[GGA-PBEsol] ilmenite sodium niobium oxide: mean atomic volume = 12.8 Å^3/atom [observed: volume = 12.83 Å³/atom (diffraction)]